Crystal, Symmetry, System, Method, Remark, Result, lab value
Y₂PdZnO₆, "R-3, no. 148", -, HSE06, -, calculated smallest direct gap 3.372 eV; hole mass (harmonic mean over directions) 1.713 m_e, -
Co₅Al, "P4/mmm, no. 123", -, EAM (force field), doubtful: it relaxed to a cell whose proportions differ from the given one's by over 8%, shear modulus (Hill average) 47.03 GPa; Young's modulus (Hill average) 125.4 GPa; elastic constant C11 198.3 GPa; elastic constant C12 57.49 GPa; elastic constant C13 115.1 GPa; elastic constant C33 162.7 GPa, -
Ti6NbAl5, P2/m, at 16 GPa, HSE06, -, calculated band gap 0.0 eV, -
LaIr2Zn2, I4/mmm, -, MACE-MPA-0 (machine-learned potential), -, volume 19 Å³ per atom, -
HfTa₂AlC₄, "P1, no. 1", -, rMS-RPBEl, doubtful: it includes the strain energy of another functional's geometry, energy relative to the C2/m order -4.840 meV/atom, -
Fe₂Pd₇, "P-31m, no. 162", using the Fe₂Ni₇ cell parameters, PBEsol, -, net moment 0.8 μB per atom, -
TmTlTe₂, "R-3m, no. 166", -, PBEsol, not the ground state, lattice constant a 4.373 Å; lattice constant c 23.45 Å; density 8.062 g/cm³; mean distance to the nearest neighbour 3.125 Å, "a = 4.43, c = 24.25 Å (α-NaFeO2 type), density 7.58 g/cm³ (α-NaFeO2 type, X-ray density)"
C₈H₁₆N₂O₈S₂, "P-1, no. 2", [001] axis strained uniaxially by -1%, OFR2, -, calculated band gap 3.5 eV, -
VO2, Fm-3m, -, BEEF-vdW, -, net moment 0.3 μB per atom, -
Ta₂V₂Cr₇FeMo₄, "I-42m, no. 121", -, SevenNet-l3i5 (machine-learned potential), -, lowest optical phonon at the zone centre (negative if imaginary) 94.71 cm⁻¹, -
Nb₄Mn₄Ru₄Al₃Ga, "P-43m, no. 215", -, HSE06, -, net moment 0.2 μB per atom, -
FeAg3F7, Cmmm, -, HSE06, -, net moment 0.4 μB per atom, -
K₂LiScBr₆, "I4/m, no. 87", +1.5% equibiaxial strain in (001), HSE06, -, "calculated smallest direct gap 4.525 eV; energy relative to the unstrained cell 0.946 meV/atom; mean in-plane stress, positive in tension 0.335 GPa", -
MnPd₇, "I4/mmm, no. 139", -, mBEEF, -, net moment 0.0 μB per atom, -
C₄H₆N₂Se₂Ge, "Pmmn, no. 59", -, HSE06+D3, -, volume 15 Å³ per atom, -
crystalline borazine (BNH₂), -, at a pressure of 1 GPa, LDA, -, hole mass (harmonic mean over directions) 8.345 m_e, -
Ca₃Zn₂CdS₃Se₃, "Cm, no. 8", -, PBEsol, -, hole mass (harmonic mean over directions) 0.454 m_e, -
BaGa₄O₇, "Pmn2₁, no. 31", -, PBEsol+D3, doubtful, hole mass (harmonic mean over directions) 3.082 m_e, -
Sr2Zn2As3, C2/m, -3.6% biaxial strain in the (001) plane, r2SCAN, -, volume 23 Å³ per atom, "unstrained Sr2Zn2As3 (C2/m): volume 23.86 Å³/atom (173 K, diffraction)"
Ag₄IrNiAl₆, "P4mm, no. 99", -, HSE06, doubtful: it includes the strain energy of another functional's geometry, energy of formation -0.3 eV per atom, -
CsRbIrCl₄Br₂, "I-4m2, no. 119", +3.6% equibiaxial strain in (001), PBEsol, -, "spin polarisation near the Fermi level -61.85 %; largest spin moment on one atom 0.516 μB; energy relative to the unstrained cell 3.668 meV/atom; mean in-plane stress, positive in tension 0.529 GPa", -
Mo₂Ag₂NiAl₃, "P4mm, no. 99", -, WC, doubtful: it includes the strain energy of another functional's geometry, energy of formation 0.1 eV per atom, -
SrNiSb₂O₆, "R3, no. 146", -, r2SCAN, doubtful, hole mass (harmonic mean over directions) 5.123 m_e, -
ZrTaCoNi₃, "Cm, no. 8", "Cm-ordered, unlike-pair fraction 42%", SevenNet-0 (machine-learned potential), -, bulk modulus 189 GPa, -